MS2 predicts that 2H-WSe2 in P63/mmc (remark: without LO-TO splitting) has a highest optical phonon frequency at Γ of 314 1/cm. When it is measured, the highest zone-centre phonon is 310 cm⁻¹ (resonant Raman scattering).
PBE0 gives cadmium thiochromite thiospinel a theoretical band gap of 2.66 eV. In experiments on it, the optical gap is 1.6 eV (spinel, 300 K, approximate).
GGA-PBE gives Er in P63/mmc a cell volume per atom of 30.9 Å3/atom. In experiments on Er (P63/mmc), the volume is 30.64 Å³/atom (diffraction).
HSE06+D3 predicts that Li2ZnGe in F-43m has a cell volume per atom of 13.2 Å3/atom. When Li2ZnGe (F-43m) is measured, the volume is 14.28 Å³/atom (diffraction).
r2SCAN+D4 gives chalcopyrite zinc tin diphosphide in I-42d (remark: the highest of several in any direction) a longitudinal optical phonon frequency at the Γ point of 364 1/cm.
rVV10 gives Mn3Sn in P6_3/mmc (remark: in its own antiferromagnetic order) a total magnetic moment per atom of 0.00 μ_B/atom.
HSEsol predicts that orthorhombic silver niobium oxide in Pbcm has a ΔEf of -1.99 eV atom⁻¹.
LDA predicts that A15 Nb3Au has a cell parameter a of 5.139 angstrom. Measurements on it find a = 5.203 Å (A15, arc-melted, annealed 1 week at 1400 C).
PBE0 gives hemimorphite (Zn4Si2O7(OH)2·H2O) a theoretical minimum direct band gap of 6.18 eV.
r2SCAN0 gives perovskite potassium cobalt trifluoride in Pm-3m a ΔEf of -3.01 eV atom⁻¹.
GGA-PBE gives α′-gallium sesquisulfide in Cc (remark: without LO-TO splitting) a highest optical phonon frequency at Γ of 383 1/cm. Measurements on it find a highest zone-centre phonon of 411 cm⁻¹ (powder, infrared spectroscopy).
vdW-DF2 predicts that CuSO4·5H2O in P-1 has a theoretical band gap of 0.72 eV.